First-principles data

- fluorite-type SiO₂: DFT (PBEsol) mean atomic volume 7.8 Å³/atom [experiment: SiO2 (P3221): volume 12.57 Å³/atom (diffraction)]
- ordered NiP₀.₅As₀.₅ in C2/m, monoclinic, P = 2 GPa: DFT (PBE) DOS(E_F) 0.430 states/eV per atom
- NiNa₂O₂ in Immm, orthorhombic: PET-MAD-S 1.6 (machine-learned potential) lowest optical-branch frequency at the BZ center (negative for an imaginary mode) 144.4 cm^-1
- ordered Ba₀.₅Ca₀.₅NbO₃ in Amm2, orthorhombic: DFT (PBE) (remark: doubtful) density of states within about 0.2 eV of the Fermi energy 0.249 states/eV per atom
- ordered Zr₀.₅Ti₀.₅N in R3̄m, rhombohedral, in the ZrMoN₂ lattice: DFT (PBE) density of states within about 0.2 eV of the Fermi energy 0.415 states/eV per atom, ⟨v_F⟩ 6.307 10⁵ m/s
- Ni₂PtCoSi₄ in Pm, monoclinic, +1.2% (001) biaxial strain: DFT-LDA mean atomic volume 12.5 Å³/atom
- Ga3P2Bi in I-4m2: DFT-LDA mean atomic volume 23.2 Å³/atom
- Zn₄AgMn₃ in Cmmm, orthorhombic, in the Mn₃CuZn₄ lattice: WC density of states within about 0.2 eV of the Fermi energy 0.637 states/eV per atom, electron spin polarization in an energy window around E_F -41.56 %, largest atomic spin magnetic moment 2.927 μ_B